Computed values

trigonal PtS₂ (P3̄m1, No. 164), +2% biaxial strain in the (0001) plane, other dimensions held; GFN1-xTB (tight binding); lowest optical phonon at the zone centre (negative if imaginary): -150.4 cm⁻¹
BaCaZrTiO6 (F-43m); PBE+U (remark: doubtful); hole mass (harmonic mean over directions): 1.230 m_e
monoclinic Sn₄CuAg₁₁ (Pm, No. 6), -2% biaxial strain in the (001) plane; PBE; lattice constant a: 5.113 Å; lattice constant b: 4.699 Å; lattice constant c: 12.52 Å; density: 9.523 g/cm³; mean distance to the nearest neighbour: 2.910 Å; shortest distance from Ag to its first shell of neighbours: 2.865 Å
Ta (Im-3m); PBEsol; density of states within about 0.2 eV of the Fermi level: 1.306 states/eV per atom; mean Fermi velocity: 6.118 10⁵ m/s
rhombohedral Ge₃Si₇ (R3m, No. 160), -1.5% biaxial strain in the (0001) plane; Tersoff (force field); energy relative to the unstrained cell: 6.159 meV/atom; mean in-plane stress, positive in tension: -3.225 GPa
rock-salt RbCl; r2SCAN; computed smallest direct gap: 5.557 eV [experiment: band gap = 8.5 eV]
trigonal Se, +1.2% biaxial strain in the (11-20) plane; PBE+D3; computed smallest direct gap: 0.533 eV [experiment: unstrained Se (P3221): smallest direct gap = 1.95 eV (at an unstated temperature)]
tetragonal MnPbCa₂O₆ (I4/m, No. 87); PET-OMat-S (machine-learned potential); lowest optical phonon at the zone centre (negative if imaginary): -164.8 cm⁻¹
orthorhombic BiPb₁₁ (Pmm2, No. 25), -1.6% uniaxial strain along [001]; PBEsol (remark: doubtful: the k-mesh, or the interpolation on it, may be too coarse); mean transverse strain: 0.455 %
cubic SbO (Pm3̄m, No. 221); r²SCAN+rVV10 (remark: doubtful); density of states within about 0.2 eV of the Fermi level: 0.210 states/eV per atom
trigonal Ga₄TeSe₃ (P3m1, No. 156), at 4 GPa; PBEsol+D3(BJ); hole mass (harmonic mean over directions): 0.144 m_e
monoclinic MoTaSe₄ (Cm, No. 8), +2% biaxial strain in the (100) plane, other dimensions held; PBE+D3(BJ); mean distance to the nearest neighbour: 2.566 Å; shortest distance from Se to its first shell of neighbours: 2.559 Å; longest distance from Se to its first shell of neighbours: 2.595 Å
tetragonal MoGeSi (I4mm, No. 107); PBE; density of states within about 0.2 eV of the Fermi level: 0.137 states/eV per atom
quartz (SiO₂) (P3₂21, No. 154), -1% biaxial strain in the (0001) plane; non-SCC DFTB (tight binding); volume: 12.1 Å³/atom [experiment: unstrained SiO2 (P3221): volume = 12.55 Å³/atom (diffraction)]
hexagonal WNbS₂Se₂ (P6̄m2, No. 187), at 2 GPa; PBE+D3(BJ); change in volume: -3.381 %
ZrSeTe, sheet, -3% biaxial strain in its plane; r2SCAN (remark: doubtful); work function: 4.92 eV
tetragonal GaLaO₃ (I4/mcm, No. 140), at 9 GPa; PBE; volume: 11.5 Å³/atom [experiment: GaLaO3 (Pnma) at ambient pressure: volume = 11.74 Å³/atom (diffraction)]
monoclinic Ga₄S₃Se₃ (P2/m, No. 10); PBE+D3(BJ); density: 4.971 g/cm³; mean distance to the nearest neighbour: 2.452 Å; lattice constant a: 6.291 Å; lattice constant b: 3.615 Å; lattice constant c: 8.989 Å; β of the conventional cell: 90.29 °
trigonal Y₂PTe₂S (P3̄m1, No. 164); r2SCAN; volume: 24.7 Å³/atom
L12 PtFe₃ (Pm3̄m, No. 221); PBE; lowest optical phonon at the zone centre (negative if imaginary): 127.8 cm⁻¹
tetragonal CdAg₂ (I4/mmm, No. 139), -0.75% biaxial strain in the (001) plane; PET-OMAD-S (machine-learned potential) (remark: without LO-TO splitting); highest zone-center phonon: 138 cm-1
rhombohedral AlYO₃ (R3, No. 146); MACE-MPA-0 (machine-learned potential); shear modulus (Hill average): 72.11 GPa; Young's modulus (Hill average): 186.6 GPa; elastic constant C11: 301.9 GPa; elastic constant C12: 107.0 GPa; elastic constant C13: 73.17 GPa; elastic constant C33: 258.2 GPa
orthorhombic Al₂InScN₄ (Aem2, No. 39); PBE; volume: 12.8 Å³/atom
Ge2SSe, sheet, +1% biaxial strain in its plane; rev-vdW-DF2; energy relative to the unstrained cell: 1.361 meV/atom; mean in-plane stress, positive in tension: 0.551 N/m